1. ZnCd3O4 [Pm-3m]: PBEsol density 7.836 g/cm³, mean distance to the nearest neighbour 2.312 Å, lattice constant a 4.624 Å, mean distance from Cd to its 6 nearest neighbours 2.312 Å, mean distance from Zn to its 6 nearest neighbours 2.312 Å
2. Bi2AlGaO6 [R3]: r2SCAN+rVV10 volume 11 Å³/atom
3. fcc calcium [Fm-3m]: SevenNet-l3i5 (machine-learned potential) volume 42 Å³/atom; vs expt.: volume = 43.93 Å³/atom (298 K, diffraction)
4. NaSbTeSe [P2/m]: PBEsol shear modulus (Hill average) 19.77 GPa, Young's modulus (Hill average) 49.79 GPa, highest zone-centre vibration of the computed cell 189.8 cm⁻¹, energy of mixing from NaSbTe2 and NaSbSe2 in the R-3m structure 27.46 meV/atom, Poisson's ratio (Hill average) 0.259, longitudinal speed of sound in a polycrystal 3.436 km/s
5. In2GaAlAs2P2 [Pmm2]: PBE mean distance from P to its 4 nearest neighbours 2.502 Å
6. Sc2SeTe2 [R-3m], nanosheet, 3 layers: optB88-vdW work function 5.2 eV
7. PtNiCuAl3 [R3m], substitutional Sn impurity at the Al site (next to 3 Al, 3 Cu, 3 Ni and 1 Pt), 1 in 12: rev-vdW-DF2 density of states within about 0.4 eV of the Fermi level 0.497 states/eV per atom
8. PbCdTe2 [R-3m], (11-20) facet, 8.8 Å film: LDA ionization energy 4.9 eV
9. Sr3Zn6SbAs5 [P31m]: PBEsol volume 23 Å³/atom
10. GeSiO4 [P2_1/c], (001) facet, 4.7 Å film: RPBE ionization energy 7.2 eV
11. Ga2AlAs2Sb [I-4m2]: PET-OMAD-S (machine-learned potential) energy of formation -0.3 eV/atom
12. nickel monoaluminide (NiAl), thin (110)-oriented layer, about 14 Å thick, with Ti for the outermost Al: PBE density of states within about 0.2 eV of the Fermi level 0.547 states/eV per atom